Within GGA-PBEsol, the neutral Vac_{O} defect (site 2 of 6) in γ-WO₃ (in the tungsten-rich limit, using a cell of 32 atoms) (remark: doubtful: the cells may differ in a second way, such as a distortion that only some of them made, so their differences needn't come from the stated change) is found to have a formation energy of 1.43 eV.

The (110) surface of Rh [Fm-3m] (5.3 Å film) was studied in GGA-PBEsol, where its E_vac − E_F equals 4.84 eV. In the lab, it shows a work function of 4.8 eV ((110) face).

Within HSE, the (110) surface plane of c-Si (H-passivated thin film, t = 7.7 Å) is found to have a computed lowest direct bandgap of 1.867 eV. When bulk Si (crystalline silicon, Fd-3m) is measured, the smallest direct gap is 3.35 eV (E0' transition).

TiCu₂Al [P4mm] was studied in EAM (force field) (remark: doubtful: it relaxed to a cell whose proportions differ from the given one's by over 8%), where its cell volume per atom equals 14.7 Å^3/atom. When TiCu2Al (Fm-3m) is measured, the volume is 13.66 Å³/atom (diffraction).

Within GGA-PBEsol, the Co_{Ni} defect (next to 4 Ga and 8 Ni) in Ni₆GaSi [P4/mmm] (1 in every 24 substituted) (remark: doubtful) is found to have an average DOS within approximately ±0.4 eV of the Fermi level of 0.765 states/eV per atom and a spin polarization near the Fermi level of -28.62 %.

The Al_{Mo} defect (site 2 of 2) in NbWMo₂Se₈ [P3m1] (16.7% Al doping) was studied in GFN1-xTB (tight binding), where its average DOS within approximately ±0.4 eV of the Fermi level equals 0.503 states/eV per atom.

Within GGA-PBE, the neutral W_{Zr} defect in ZrWCB [R3m] (relative to the pure elements, supercell of 28 atoms) is found to have a formation energy of 1.96 eV.

The neutral Hᵢ defect in cubic LuH₂ (periodic cell with 24 atoms) was studied in GGA-PBE, where its average DOS within approximately ±0.4 eV of the Fermi level equals 0.176 states/eV per atom.

MoSSe [P-3m1] was studied in PBE0@PBE, where its computed VBM–CBM gap equals 1.68 eV. Measurements on MoSSe (P3m1) find an optical gap of 1.78 eV (film, 1 layer, 0 K, photoluminescence of the neutral exciton).

Within GGA-PBE, the (112̄0) surface plane of AlBN₂ [P3m1] (8.6-Å-thick slab) is found to have a computed lowest direct bandgap of 2.732 eV.

Within PET-MAD-S 1.6 (machine-learned potential), CSn₇ [P4̄3m] is found to have a cell volume per atom of 29.5 Å^3/atom.

Ta₂WMo₂ [I4mm] was studied in GGA-PBE (remark: doubtful: it includes the strain energy of another functional's geometry), where its formation energy from the elements equals -0.16 eV/atom.